Ti2WNi (space group Fm-3m), ε = +1.5% along [001], all other strain components zero / MACE-MPA-0 (machine-learned potential) (remark: without LO-TO splitting) / highest-frequency Γ mode without LO–TO splitting: 191 cm-1
Heusler MnPd2In, (001)-plane biaxial strain: -1.5% / DFT-HSE06 (remark: without LO-TO splitting) / highest-frequency Γ mode without LO–TO splitting: 185 cm-1
ZrTaSe2Te2 (space group P3m1) / r2SCAN+rVV10 (remark: without LO-TO splitting) / highest-frequency Γ mode without LO–TO splitting: 262 cm-1
zircon-type BiVO4 / DFT-PBEsol (remark: without LO-TO splitting) / highest-frequency Γ mode without LO–TO splitting: 861 cm-1 [expt.: highest zone-centre phonon 858 cm⁻¹ (Raman)]
BaSrGa (space group F-43m) / HISS (remark: without LO-TO splitting) / highest-frequency Γ mode without LO–TO splitting: 102 cm-1
LiCo2IO6 (space group R3) / DFT-HSE06 (remark: without LO-TO splitting) / highest-frequency Γ mode without LO–TO splitting: 714 cm-1
GaAlO3 (space group P2_1/m), constrained to the ScAlO3 lattice / DFT-r2SCAN (remark: without LO-TO splitting) / highest-frequency Γ mode without LO–TO splitting: 744 cm-1
SrAuGe3 (space group I4mm) / DFT-PBEsol (remark: without LO-TO splitting) / highest-frequency Γ mode without LO–TO splitting: 220 cm-1